Computed values

SrMgC2O6 [R-3]
functional: DFT-r2SCAN
volume: 11.5 Å³/atom

RbScSbH [P3m1, trigonal]
functional: DFT-r2SCAN
volume: 31.4 Å³/atom

Ti8CN [Fm-3m, cubic]
functional: LAK
volume: 15.2 Å³/atom

4H-SiC, +3% isotropic strain within the (10-10) plane
functional: EDIP (force field)
volume: 10.8 Å³/atom
observed: unstrained SiC (R3m): volume = 10.36 Å³/atom (diffraction)

ordered MgS0.4Se0.6 [Imm2, orthorhombic]
functional: PET-MAD-S 1.6 (machine-learned potential)
volume: 24.8 Å³/atom

ScRh2CuB [P4/mmm, tetragonal]
functional: MS0
remark: doubtful: the cell isn't fully relaxed
volume: 13.3 Å³/atom

HfWRuC [P-6m2]
functional: WC
volume: 13.7 Å³/atom

Sr2Ca2IBr7 [Cm, monoclinic]
functional: DFT (LDA)
volume: 32.6 Å³/atom

CsPbBr3 [I4/mcm, tetragonal]
functional: DFT-PBEsol
volume: 39.2 Å³/atom
observed: CsPbBr3 (Pnma): volume = 39.66 Å³/atom (293 K, diffraction)

MoWSe2Te2 [P3m1]
functional: rVV10
volume: 23.9 Å³/atom

InAl5N4As2 [R3, rhombohedral]
functional: DFT (LDA)
volume: 15.4 Å³/atom

Ni2AuIn [P4/mmm, tetragonal]
functional: r2SCAN-L
volume: 14.7 Å³/atom